Computed values

formula & symmetry & system & expt. & method & remark & computed E_gap [eV] \\
\hline
Au2Al2STe3 & P1 & - & - & HSE12 & - & 2.1 \\
Cd5Se4Te & I-4 & (100) surface, 4.9 Å film & CdSe0.8Te0.2 (alloy, P63mc): band gap 1.56 eV (film, optical absorption) & PBEsol & - & 1.4 \\
Ag2In4BiSbTe4 & C222 & - & - & HSE06 & - & 0.2 \\
AgCuAu2Sn2 & Cmme & - & - & HSEsol & - & 0.0 \\
Ca2MgInO & P4/mmm & - & - & HSE12s & - & 0.0 \\
ScHfAg & Pnma & (001) surface, 18.1 Å film & - & HSE06 & - & 0.0 \\
Mn9Si2Ge & P-3m1 & - & - & HSE06 & - & 0.0 \\
Fe2Pd8Au & C2/m & - & - & PBEsol & - & 0.0 \\
La3AuAl3Si2 & P-62m & (10-10) slab, slab thickness = 6.2 Å & - & HISS & - & 0.0 \\
Sc3Cu & Immm & (010) slab, slab thickness = 7.1 Å & - & HSE06 & - & 0.0 \\
Fr2BiF6 & - & (10-11) film, approximately 8 Å thick, indexed in the ordered unit cell, with Cl on the outermost F sites & - & r2SCAN & - & 0.0 \\
lithium indium selenide & R-3m & (10-10) slab, slab thickness = 5.6 Å & bulk LiInSe2 (Pna21): band gap 2.86 eV & HSE06 & - & 1.4 \\
AuSnSb2 & I-42d & (110) slab, slab thickness = 9.0 Å & - & HSE06 & doubtful: the gap is so narrow that the bands may be crossed or inverted & 0.1 \\
B5PAs3Sb & R3m & (11-20) slab, slab thickness = 3.4 Å & - & PBEsol & - & 1.1 \\
stannite Cu2HgGeTe4 & I-42m & - & - & r2SCAN+rVV10 & - & 0.0 \\
TlInF3 & I4/mmm & (100) slab, slab thickness = 4.3 Å & - & HSEsol & - & 4.5 \\